ZnSi$_{2}$Te (#160) (temperature: 300) was studied in r2SCAN+rVV10, where its largest eigenvalue of κ$_{lat}$ (r2SCAN, phonon BTE, T = 300 K) equals 24.21 W/(m·K), its κ$_{L}$ (avg., isotopically pure, 300 K, r2SCAN-BTE) equals 22.66 W/(m·K), its 4-phonon to total scattering rate ratio for heat-carrying modes (phonon BTE, r2SCAN, 300 K) equals 14.3 %, its mean free path above which phonons carry half of the heat at 300 K (Boltzmann transport, r²SCAN) equals 60.8 nm, its r2SCAN-BTE κ$_{l}$ ∥ a at 300 K equals 24.21 W/(m·K) and its κ$_{L}$ along b at 300 K (r2SCAN, phonon BTE) equals 24.21 W/(m·K).
Within r2SCAN meta-GGA, Zn$_{3}$NF$_{3}$ (#221) (temperature: 300) is found to have a largest eigenvalue of κ$_{lat}$ (r2SCAN, phonon BTE, T = 300 K) of 5.74 W/(m·K), a κ$_{L}$ (avg., isotopically pure, 300 K, r2SCAN-BTE) of 5.79 W/(m·K), a 4-phonon to total scattering rate ratio for heat-carrying modes (phonon BTE, r2SCAN, 300 K) of 17.0 %, a mean free path above which phonons carry half of the heat at 300 K (Boltzmann transport, r²SCAN) of 18.9 nm, a r2SCAN-BTE κ$_{l}$ ∥ a at 300 K of 5.74 W/(m·K) and a κ$_{L}$ along b at 300 K (r2SCAN, phonon BTE) of 5.74 W/(m·K).
Within r2SCAN meta-GGA, Cu2InAlSe3S (P1) is found to have a largest eigenvalue of κ$_{lat}$ (r2SCAN, phonon BTE, T = 300 K) of 5.22 W/(m·K).
Mg$_{2}$SbN$_{3}$ (#44) (temperature: 300) was studied in r2SCAN meta-GGA, where its largest eigenvalue of κ$_{lat}$ (r2SCAN, phonon BTE, T = 300 K) equals 76.59 W/(m·K), its κ$_{L}$ (avg., isotopically pure, 300 K, r2SCAN-BTE) equals 58.30 W/(m·K), its 4-phonon to total scattering rate ratio for heat-carrying modes (phonon BTE, r2SCAN, 300 K) equals 2.4 %, its mean free path above which phonons carry half of the heat at 300 K (Boltzmann transport, r²SCAN) equals 172.9 nm, its r2SCAN-BTE κ$_{l}$ ∥ a at 300 K equals 43.69 W/(m·K) and its κ$_{L}$ along b at 300 K (r2SCAN, phonon BTE) equals 76.59 W/(m·K).
trirutile ZnTa$_{2}$O$_{6}$ was studied in r2SCAN meta-GGA, where its largest eigenvalue of κ$_{lat}$ (r2SCAN, phonon BTE, T = 300 K) equals 4.60 W/(m·K).
Within r2SCAN meta-GGA, RbBaSnNbO$_{6}$ (#129) is found to have a largest eigenvalue of κ$_{lat}$ (r2SCAN, phonon BTE, T = 300 K) of 10.67 W/(m·K).
Within r2SCAN meta-GGA, ZnAl2SiN4 (P21) is found to have a largest eigenvalue of κ$_{lat}$ (r2SCAN, phonon BTE, T = 300 K) of 64.67 W/(m·K).
MgZn$_{3}$S$_{4}$ (#215) (temperature: 300) was studied in r2SCAN meta-GGA, where its largest eigenvalue of κ$_{lat}$ (r2SCAN, phonon BTE, T = 300 K) equals 19.12 W/(m·K), its κ$_{L}$ (avg., isotopically pure, 300 K, r2SCAN-BTE) equals 19.84 W/(m·K), its 4-phonon to total scattering rate ratio for heat-carrying modes (phonon BTE, r2SCAN, 300 K) equals 11.3 %, its mean free path above which phonons carry half of the heat at 300 K (Boltzmann transport, r²SCAN) equals 281.2 nm, its r2SCAN-BTE κ$_{l}$ ∥ a at 300 K equals 19.12 W/(m·K) and its κ$_{L}$ along b at 300 K (r2SCAN, phonon BTE) equals 19.12 W/(m·K).
Y$_{2}$Si$_{7}$O$_{2}$ (#166) (temperature: 300) was studied in r2SCAN meta-GGA, where its largest eigenvalue of κ$_{lat}$ (r2SCAN, phonon BTE, T = 300 K) equals 20.25 W/(m·K), its κ$_{L}$ (avg., isotopically pure, 300 K, r2SCAN-BTE) equals 15.54 W/(m·K), its 4-phonon to total scattering rate ratio for heat-carrying modes (phonon BTE, r2SCAN, 300 K) equals 5.9 %, its mean free path above which phonons carry half of the heat at 300 K (Boltzmann transport, r²SCAN) equals 30.1 nm, its r2SCAN-BTE κ$_{l}$ ∥ a at 300 K equals 20.25 W/(m·K) and its κ$_{L}$ along b at 300 K (r2SCAN, phonon BTE) equals 20.25 W/(m·K).
Within r2SCAN meta-GGA, ZnB4Se3 (No. 215) (temperature: 300, grain: 20) is found to have a largest eigenvalue of κ$_{lat}$ (r2SCAN, phonon BTE, T = 300 K) of 27.96 W/(m·K), a κ$_{L}$ (avg., isotopically pure, 300 K, r2SCAN-BTE) of 34.30 W/(m·K), a 4-phonon to total scattering rate ratio for heat-carrying modes (phonon BTE, r2SCAN, 300 K) of 6.2 %, a mean free path above which phonons carry half of the heat at 300 K (Boltzmann transport, r²SCAN) of 51.7 nm, a r2SCAN-BTE κ$_{l}$ ∥ a at 300 K of 27.96 W/(m·K) and a κ$_{L}$ along b at 300 K (r2SCAN, phonon BTE) of 27.96 W/(m·K).
Within r2SCAN meta-GGA, KYMg$_{4}$S$_{6}$ (#166) (temperature: 300) is found to have a largest eigenvalue of κ$_{lat}$ (r2SCAN, phonon BTE, T = 300 K) of 12.06 W/(m·K), a κ$_{L}$ (avg., isotopically pure, 300 K, r2SCAN-BTE) of 9.35 W/(m·K), a 4-phonon to total scattering rate ratio for heat-carrying modes (phonon BTE, r2SCAN, 300 K) of 10.5 %, a mean free path above which phonons carry half of the heat at 300 K (Boltzmann transport, r²SCAN) of 30.1 nm, a r2SCAN-BTE κ$_{l}$ ∥ a at 300 K of 12.06 W/(m·K) and a κ$_{L}$ along b at 300 K (r2SCAN, phonon BTE) of 12.06 W/(m·K).
Within r2SCAN+rVV10, TmCuMgS$_{3}$ (#160) (temperature: 300) is found to have a largest eigenvalue of κ$_{lat}$ (r2SCAN, phonon BTE, T = 300 K) of 5.49 W/(m·K), a κ$_{L}$ (avg., isotopically pure, 300 K, r2SCAN-BTE) of 4.89 W/(m·K), a 4-phonon to total scattering rate ratio for heat-carrying modes (phonon BTE, r2SCAN, 300 K) of 24.8 %, a mean free path above which phonons carry half of the heat at 300 K (Boltzmann transport, r²SCAN) of 41.4 nm, a r2SCAN-BTE κ$_{l}$ ∥ a at 300 K of 5.49 W/(m·K) and a κ$_{L}$ along b at 300 K (r2SCAN, phonon BTE) of 5.49 W/(m·K).
KInSb4 (Pnma) (temperature: 300) was studied in r2SCAN meta-GGA, where its largest eigenvalue of κ$_{lat}$ (r2SCAN, phonon BTE, T = 300 K) equals 2.44 W/(m·K), its κ$_{L}$ (avg., isotopically pure, 300 K, r2SCAN-BTE) equals 1.18 W/(m·K), its 4-phonon to total scattering rate ratio for heat-carrying modes (phonon BTE, r2SCAN, 300 K) equals 12.4 %, its mean free path above which phonons carry half of the heat at 300 K (Boltzmann transport, r²SCAN) equals 14.8 nm, its r2SCAN-BTE κ$_{l}$ ∥ a at 300 K equals 0.55 W/(m·K) and its κ$_{L}$ along b at 300 K (r2SCAN, phonon BTE) equals 2.44 W/(m·K).
Within r2SCAN meta-GGA, LaSbSiO$_{6}$ (#163) is found to have a largest eigenvalue of κ$_{lat}$ (r2SCAN, phonon BTE, T = 300 K) of 8.97 W/(m·K) and a r2SCAN lattice thermal conductivity to linear CTE ratio κ$_{L}$/α at 300 K of 2.16 MW/m.
Within r2SCAN+rVV10, Ge2TeSe (R3m) (temperature: 300) is found to have a largest eigenvalue of κ$_{lat}$ (r2SCAN, phonon BTE, T = 300 K) of 2.88 W/(m·K), a κ$_{L}$ (avg., isotopically pure, 300 K, r2SCAN-BTE) of 2.42 W/(m·K), a 4-phonon to total scattering rate ratio for heat-carrying modes (phonon BTE, r2SCAN, 300 K) of 10.8 %, a mean free path above which phonons carry half of the heat at 300 K (Boltzmann transport, r²SCAN) of 9.6 nm, a r2SCAN-BTE κ$_{l}$ ∥ a at 300 K of 2.88 W/(m·K) and a κ$_{L}$ along b at 300 K (r2SCAN, phonon BTE) of 2.88 W/(m·K). Experimentally, Ge2TeSe (alloy, R3m) has a thermal conductivity of 1 W/(m K) (300 K, less the electrons' part).
Within r2SCAN meta-GGA, La$_{2}$Ti$_{2}$O$_{7}$ (#4) is found to have a largest eigenvalue of κ$_{lat}$ (r2SCAN, phonon BTE, T = 300 K) of 2.36 W/(m·K).
NaMgCl$_{3}$ (#62) (temperature: 300) was studied in r2SCAN meta-GGA, where its largest eigenvalue of κ$_{lat}$ (r2SCAN, phonon BTE, T = 300 K) equals 1.37 W/(m·K), its κ$_{L}$ (avg., isotopically pure, 300 K, r2SCAN-BTE) equals 1.31 W/(m·K), its 4-phonon to total scattering rate ratio for heat-carrying modes (phonon BTE, r2SCAN, 300 K) equals 19.0 %, its mean free path above which phonons carry half of the heat at 300 K (Boltzmann transport, r²SCAN) equals 7.6 nm, its r2SCAN-BTE κ$_{l}$ ∥ a at 300 K equals 1.32 W/(m·K) and its κ$_{L}$ along b at 300 K (r2SCAN, phonon BTE) equals 1.37 W/(m·K).
Ba$_{3}$SnS (#62) (temperature: 300) was studied in r2SCAN+rVV10, where its largest eigenvalue of κ$_{lat}$ (r2SCAN, phonon BTE, T = 300 K) equals 1.03 W/(m·K), its κ$_{L}$ (avg., isotopically pure, 300 K, r2SCAN-BTE) equals 0.90 W/(m·K), its 4-phonon to total scattering rate ratio for heat-carrying modes (phonon BTE, r2SCAN, 300 K) equals 13.4 %, its mean free path above which phonons carry half of the heat at 300 K (Boltzmann transport, r²SCAN) equals 17.7 nm, its r2SCAN-BTE κ$_{l}$ ∥ a at 300 K equals 1.03 W/(m·K) and its κ$_{L}$ along b at 300 K (r2SCAN, phonon BTE) equals 0.85 W/(m·K).
AlBO$_{3}$ (#182) (temperature: 300, grain: 20) was studied in r2SCAN meta-GGA, where its largest eigenvalue of κ$_{lat}$ (r2SCAN, phonon BTE, T = 300 K) equals 31.04 W/(m·K), its κ$_{L}$ (avg., isotopically pure, 300 K, r2SCAN-BTE) equals 30.52 W/(m·K), its 4-phonon to total scattering rate ratio for heat-carrying modes (phonon BTE, r2SCAN, 300 K) equals 3.2 %, its mean free path above which phonons carry half of the heat at 300 K (Boltzmann transport, r²SCAN) equals 34.4 nm, its r2SCAN-BTE κ$_{l}$ ∥ a at 300 K equals 29.65 W/(m·K) and its κ$_{L}$ along b at 300 K (r2SCAN, phonon BTE) equals 29.65 W/(m·K).
Cs$_{2}$CuNbTe$_{4}$ (#70) (temperature: 300) was studied in r2SCAN meta-GGA, where its largest eigenvalue of κ$_{lat}$ (r2SCAN, phonon BTE, T = 300 K) equals 0.75 W/(m·K), its κ$_{L}$ (avg., isotopically pure, 300 K, r2SCAN-BTE) equals 0.41 W/(m·K), its 4-phonon to total scattering rate ratio for heat-carrying modes (phonon BTE, r2SCAN, 300 K) equals 17.7 %, its mean free path above which phonons carry half of the heat at 300 K (Boltzmann transport, r²SCAN) equals 7.1 nm, its r2SCAN-BTE κ$_{l}$ ∥ a at 300 K equals 0.75 W/(m·K) and its κ$_{L}$ along b at 300 K (r2SCAN, phonon BTE) equals 0.30 W/(m·K).
GaAl(BO$_{3}$)$_{2}$ (#148) (temperature: 300, grain: 20) was studied in r2SCAN meta-GGA, where its largest eigenvalue of κ$_{lat}$ (r2SCAN, phonon BTE, T = 300 K) equals 21.41 W/(m·K), its κ$_{L}$ (avg., isotopically pure, 300 K, r2SCAN-BTE) equals 21.22 W/(m·K), its 4-phonon to total scattering rate ratio for heat-carrying modes (phonon BTE, r2SCAN, 300 K) equals 2.7 %, its mean free path above which phonons carry half of the heat at 300 K (Boltzmann transport, r²SCAN) equals 54.1 nm, its r2SCAN-BTE κ$_{l}$ ∥ a at 300 K equals 21.41 W/(m·K) and its κ$_{L}$ along b at 300 K (r2SCAN, phonon BTE) equals 21.41 W/(m·K).
Be$_{3}$PdTe$_{4}$ (#115) (temperature: 300) was studied in r2SCAN+rVV10, where its largest eigenvalue of κ$_{lat}$ (r2SCAN, phonon BTE, T = 300 K) equals 26.70 W/(m·K), its κ$_{L}$ (avg., isotopically pure, 300 K, r2SCAN-BTE) equals 23.23 W/(m·K), its 4-phonon to total scattering rate ratio for heat-carrying modes (phonon BTE, r2SCAN, 300 K) equals 7.7 %, its mean free path above which phonons carry half of the heat at 300 K (Boltzmann transport, r²SCAN) equals 77.9 nm, its r2SCAN-BTE κ$_{l}$ ∥ a at 300 K equals 26.70 W/(m·K) and its κ$_{L}$ along b at 300 K (r2SCAN, phonon BTE) equals 26.70 W/(m·K).
LuZnHfN$_{3}$ (#160) (temperature: 300) was studied in r2SCAN+rVV10, where its largest eigenvalue of κ$_{lat}$ (r2SCAN, phonon BTE, T = 300 K) equals 14.39 W/(m·K), its κ$_{L}$ (avg., isotopically pure, 300 K, r2SCAN-BTE) equals 12.90 W/(m·K), its 4-phonon to total scattering rate ratio for heat-carrying modes (phonon BTE, r2SCAN, 300 K) equals 7.0 %, its mean free path above which phonons carry half of the heat at 300 K (Boltzmann transport, r²SCAN) equals 46.8 nm, its r2SCAN-BTE κ$_{l}$ ∥ a at 300 K equals 14.39 W/(m·K) and its κ$_{L}$ along b at 300 K (r2SCAN, phonon BTE) equals 14.39 W/(m·K).
MgCoRhS$_{4}$ (#74) (temperature: 300) was studied in r2SCAN meta-GGA, where its largest eigenvalue of κ$_{lat}$ (r2SCAN, phonon BTE, T = 300 K) equals 23.27 W/(m·K), its κ$_{L}$ (avg., isotopically pure, 300 K, r2SCAN-BTE) equals 22.09 W/(m·K), its 4-phonon to total scattering rate ratio for heat-carrying modes (phonon BTE, r2SCAN, 300 K) equals 3.1 %, its mean free path above which phonons carry half of the heat at 300 K (Boltzmann transport, r²SCAN) equals 141.5 nm, its r2SCAN-BTE κ$_{l}$ ∥ a at 300 K equals 20.04 W/(m·K) and its κ$_{L}$ along b at 300 K (r2SCAN, phonon BTE) equals 23.27 W/(m·K).